Calculated properties

* Ta3Mo [Fm-3m]: PET-OMAD-S (machine-learned potential) volume 16.9 Å³ per atom
* rock-salt CaO [Fm-3m], at 15 GPa: rigid-ion Morse (force field) volume 12.4 Å³ per atom [lab value: CaO (Fm-3m) at ambient pressure: volume = 13.94 Å³/atom (298 K, diffraction)]
* antifluorite lithium telluride: r2SCAN volume 23.2 Å³ per atom [lab value: volume = 22.93 Å³/atom (diffraction)]
* trigonal Al₂Ru₃Nb [P-3m1, trigonal]: optB88-vdW volume 14.6 Å³ per atom
* Ni3C [P6322]: PBE volume 9.9 Å³ per atom
* VP [P63/mmc]: MACE-MPA-0 (machine-learned potential) volume 13.3 Å³ per atom
* B2AsSb [P-4m2], at 12 GPa: r2SCAN volume 14.6 Å³ per atom
* vacancy-ordered double perovskite cesium tin(IV) chloride, biaxially strained by +0.5% in the (001) plane: AM05 volume 34.0 Å³ per atom [lab value: unstrained Cs2SnCl6 (Fm-3m): volume = 30.97 Å³/atom (diffraction)]
* trigonal ordered Mg₀.₅Zn₀.₅O [P3m1, trigonal], +3% [0001] uniaxial strain: rigid-ion Morse (force field) volume 12.0 Å³ per atom
* B2NP [P3m1], -1.5% biaxial strain in the (0001) plane: PBE volume 8.6 Å³ per atom
* L12 Pd₃La: LDA volume 17.5 Å³ per atom [lab value: volume = 18.98 Å³/atom (diffraction)]
* rock-salt SrSe [Fm-3m]: PBEsol volume 29.9 Å³ per atom [lab value: volume = 30.23 Å³/atom (diffraction)]
* hcp rhenium [P6₃/mmc, hexagonal], at a pressure of 8 GPa: LAK volume 14.7 Å³ per atom [lab value: Re (P63/mmc) at ambient pressure: volume = 14.71 Å³/atom (diffraction)]
* zinc blende ZnS, at a pressure of 5 GPa: PET-OMAD-S (machine-learned potential) volume 18.1 Å³ per atom [lab value: ZnS (F-43m) at ambient pressure: volume = 19.09 Å³/atom (diffraction)]
* rock salt strontium sulphide: PBEsol volume 26.7 Å³ per atom [lab value: volume = 27.27 Å³/atom (diffraction)]
* pyrite-type SiP2 [Pa-3]: PBEsol volume 15.4 Å³ per atom [lab value: volume = 15.28 Å³/atom (diffraction)]
* alpha-quartz silicon dioxide [P3₁21, trigonal], +2.4% [0001] uniaxial strain: PBEsol volume 13.2 Å³ per atom [lab value: unstrained SiO2 (P3221): volume = 12.56 Å³/atom (298 K, diffraction)]
* cubic boron arsenide [F-43m, cubic], +3% [111] uniaxial strain: PBE+D3(BJ) volume 13.9 Å³ per atom [lab value: unstrained BAs (F-43m): volume = 13.63 Å³/atom (diffraction)]
* tetragonal ScGa₂N₃ [I-4m2, tetragonal]: optB88-vdW volume 12.8 Å³ per atom
* rock salt potassium chloride [Fm-3m, cubic]: PBEsol volume 30.5 Å³ per atom [lab value: volume = 31.08 Å³/atom (298 K, diffraction)]
* trigonal AlInScN₃ [P3m1, trigonal]: PBEsol volume 10.7 Å³ per atom
* wurtzite BP [P63mc]: MACE-MPA-0+D3(BJ) (machine-learned potential) volume 11.4 Å³ per atom [lab value: BP (F-43m): volume = 11.77 Å³/atom (diffraction)]
* C15 V₂Zr [Fd-3m, cubic]: PBEsol volume 15.9 Å³ per atom [lab value: volume = 17.15 Å³/atom (diffraction)]
* NiAs-type SnAu, biaxially strained by -0.8% in the (11-20) plane: PBEsol volume 22.4 Å³ per atom [lab value: unstrained SnAu (P63/mmc): volume = 22.35 Å³/atom (diffraction)]